Simulation summary

Crystal & Symmetry & Case & Method & Theoretical widest gap near the Fermi level [eV] & Theoretical gap between filled and empty levels [eV] & measured \\
\hline
ferroelectric LiTaO3 & R3c & Al substituting for Ta, 1 in 8 & r²SCAN & 2.996 & 0.805 & undoped LiTaO3 (R3c): band gap = 4.5 eV (UV absorption edge) \\
Mg6CdZnS8 & P4/mmm & neutral Cd-on-Mg antisite (site 1 of 3), 32-atom cell & GW (G0W0@HSE06) & 1.529 & 1.529 & - \\
CuAu-ordered CuAlSe$_2$ & P$\bar{4}$m2 & - & DD-r2SCANH & 2.587 & 2.587 & CuAlSe2 (chalcopyrite, I-42d): band gap = 2.65 eV (110 K, direct) \\
MgP$_2$H$_{10}$O$_{10}$ & P$\bar{1}$ & $\mathrm{Sb_{P}}$, 1 in every 4 substituted & ωB97X & 10.50 & 10.50 & - \\